Calculated properties

| compound | symmetry | system | theory | remark | net moment [μB per atom] | experiment |
|---|---|---|---|---|---|---|
| rhombohedral GaCo4Ge3 | R3, #146 | +1% biaxial strain in the (11-20) plane | PBEsol | - | 0.13 | - |
| RhCoCuNi | C2 | - | PBE | - | 0.82 | - |
| Cs2Cu2Cl3Br3 | Cm | +1.6% uniaxial strain along [010] | PBEsol | doubtful | 0.20 | - |
| cubic ReMgSrBaO6 | F-43m, #216 | +1.5% uniaxial strain along [001], other dimensions held | PW91 | - | 0.10 | - |
| hexagonal manganese(II) telluride | P63/mmc, #194 | +0.5% biaxial strain in the (11-20) plane | PBEsol | - | 0.00 | - |
| crednerite MnCuO2 | - | +5.4% shear strain between [001] and [010] | r²SCAN | not the ground state | 1.00 | - |
| antiperovskite Co3SnC | Pm-3m | +2.4% biaxial strain in the (001) plane, other dimensions held | PBE | - | 0.42 | - |
| CrPtS4 | P2/m | +1.5% uniaxial strain along [001], other dimensions held | rev-vdW-DF2 | - | 0.40 | - |
| Ba2CuTeO6 | I4/mmm | - | PBE+D4 | - | 0.10 | - |
| orthorhombic V2Fe2O7 | Fdd2, #43 | - | PBE+U | - | 0.73 | - |
| L12 FePd3 | Pm-3m | - | LDA | - | 1.07 | saturation moment per atom = 1.09 μB (experimental moment per formula unit) |
| tetragonal potassium tetrafluoronickelate | I4/mmm, #139 | - | PBE+U | - | 0.00 | - |
| hexagonal W2VNbS4Se4 | P-6m2, #187 | - | LDA | - | 0.00 | - |
| sarcopside-type Ni3P2O8 | - | +1% uniaxial strain along [010] | PBEsol | - | 0.46 | - |
| hexagonal Pb2Ru3La | P6/mmm, #191 | at 3 GPa | PBE | - | 0.12 | - |
| trigonal V2Mn3In3O14 | P31m, #157 | - | PBE+U | - | 0.55 | - |
| CoCrS2Cl2 | - | sheet | PBEsol | - | 0.50 | - |
| L12 FeNi3 | - | -1.5% biaxial strain in the (001) plane | LDA | - | 1.17 | unstrained FeNi3 (Cu3Au type, Pm-3m): saturation moment per atom = 1.2 μB (0 K, ordered state) |
| rhombohedral Cu3NiPt | R3m, #160 | - | r²SCAN | - | 0.15 | - |
| monoclinic CrCsP2Se7 | C2, #5 | at 1.5 GPa | PBE | - | 0.27 | - |
| rhombohedral nickel dibromide | R-3m, #166 | +0.8% biaxial strain in the (0001) plane | PBE | - | 0.67 | - |
| trigonal Mn2ScInO6 | P-3m1, #164 | spins alternating (0001) planes | optB88-vdW | - | 0.00 | - |
| monoclinic PtVS4 | P2/m, #10 | on the lattice of TaPtS4 | PBE+D3(BJ) | - | 0.17 | - |
| iron monotelluride | - | 2D form | HSE03 | - | 1.40 | - |